Calculated properties

r2SCAN+U predicts that inverse spinel nickel aluminate (Imma, orthorhombic) has a magnetic moment of 0.00 μ_B/atom.
r2SCAN meta-GGA gives Gd3NSe3 (Pnma) (remark: the magnetic order is undecided) a magnetic moment of 1.00 μ_B/atom.
r2SCAN+rVV10 gives the (101) surface plane of Au₃Ga(NO₂)₄(NO₃)₁₆ (P1̄, triclinic) a surface energy σ of 0.23 J m-2.
r2SCAN meta-GGA predicts that the (101̄0) surface plane of copper tantalum oxide Cu₃Ta₇O₁₉ (P6₃/m, hexagonal) has a ΔE_H* (anion site) of -0.29 eV.
r2SCAN+rVV10 gives the (111) surface plane of carbon subsulfide (Cmce, orthorhombic) a surface energy σ of 0.11 J m-2.
r2SCAN+rVV10, averaged at 300 K predicts that Al₂Si₂O₇ (C2/c, monoclinic) has an average hole effective mass of 4.29 m_e.
r2SCAN+U gives the magnesium vanadium oxide MgV₂O₄ (I4₁/a, tetragonal) a shear elastic modulus of 71 GPa and a Young modulus of 187 GPa.
r2SCAN meta-GGA gives the (113̄) surface plane of gadolinium nickel platinum oxide Gd₂NiPtO₆ (P2₁/c, monoclinic) a VBM depth below vacuum of 5.44 eV.
r2SCAN meta-GGA gives SmCuW2O8 (P-1) a shear elastic modulus of 45 GPa and a Young modulus of 118 GPa.
r2SCAN meta-GGA gives the silver magnesium fluoride Ag₃MgF₆ (P2₁/c, monoclinic) a crystallographic density Dx of 5.75 g/cm3, a formation energy ΔEcp relative to the most competing phases of 28 meV per atom and a cohesive energy per atom of 3.55 eV atom⁻¹.
r2SCAN+rVV10 predicts that the V_{Hg}× defect in ordered Hg₀.₂₅Cd₀.₇₅Te (P4̄3m, cubic) has a change in total cell magnetization due to one vacancy of 0.00 μB.
r2SCAN meta-GGA gives the (101̄1) surface plane of intermetallic Pr₂PdZn₁₆ (R3m, rhombohedral) a surface energy σ of 1.21 J m-2.
a Pourbaix diagram (r2SCAN, with tabulated energies of ions and oxides) predicts that iron disilicide (P4/mmm, tetragonal) (pH: 7) has a ΔG_pbx (pH 7, 1.23 V) of 7.07 eV atom⁻¹, a fraction of non-O, non-H atoms dissolved or released as gas at pH 7 and 1.23 V of 67 % and a volume of O-bearing solid corrosion products normalized to the volume of material consumed (pH 7, 1.23 V) of 0.7.
r2SCAN meta-GGA predicts that the terbium palladium oxide Tb₂PdO₄ (Cmce, orthorhombic) (remark: 4f moments left out) has a magnetic moment of 0.00 μ_B/atom.
r2SCAN meta-GGA gives the hafnium tin selenide HfSnSe (P4/nmm, tetragonal) a compression modulus of 104 GPa.
r2SCAN meta-GGA gives Zr4Cu2N (Fd-3m) a crystallographic density Dx of 7.24 g/cm3, a formation energy ΔEcp relative to the most competing phases of -1 meV per atom, a cohesive energy per atom of 5.76 eV atom⁻¹ and a total density of states (TDOS) at EF of 0.70 per eV per atom.